DFT results

VAu4 in I4/m (spins up-up-down) was studied in vdW-DF2, where its net magnetization equals 0.13 μ_B/atom. When VAu4 (I4/m) is measured, the saturation moment per atom is 0.2 μB (approximate, one of several experimental values).
MnNiGe in P63/mmc was studied in PBEsol+SOC, where its net magnetization equals 0.88 μ_B/atom.
Within LDA, D03-ordered triiron aluminide (-0.75% uniaxial strain along [110]) is found to have a net magnetization of 1.26 μ_B/atom. When unstrained Fe3Al (Fm-3m) is measured, the saturation moment per atom is 1.3 μB.
Within HSE06, Mn5FeAu2N2 in I4/mmm is found to have a net magnetization of 2.21 μ_B/atom.
Within HSE06, MnFe<sub>2</sub> in No. 12 (-1.5% uniaxial strain along [010]) is found to have a net magnetization of 0.00 μ_B/atom.
FeWO4Cl in Pmmn (spins up-up-down-down) was studied in rev-vdW-DF2, where its net magnetization equals 0.00 μ_B/atom.
Within optPBE-vdW, RuTiBaO<sub>6</sub> in No. 163 is found to have a net magnetization of 0.22 μ_B/atom.
Within SCAN+rVV10, Fe<sub>2</sub>Y<sub>4</sub>Cd<sub>3</sub> in No. 10 (spins alternating (010) planes) is found to have a net magnetization of 0.00 μ_B/atom.
CrRbS<sub>2</sub>O<sub>8</sub> in No. 147 was studied in DD-r2SCANH, where its net magnetization equals 0.25 μ_B/atom. As measured, CrRbS2O8 (P-3) has a saturation moment per atom of 0.25 μB (powder, 1.8 K, magnetisation against field).
Within r2SCAN0, AlFeLa<sub>2</sub>O<sub>6</sub> in No. 12 is found to have a net magnetization of 0.50 μ_B/atom.
V<sub>5</sub>Ta<sub>4</sub> in No. 164 (on the lattice of Ta4Nb5) was studied in PBEsol, where its net magnetization equals 0.00 μ_B/atom.
Within HSEsol, Ni<sub>5</sub>Fe in No. 123 (+3% biaxial strain in the (001) plane) is found to have a net magnetization of 1.16 μ_B/atom.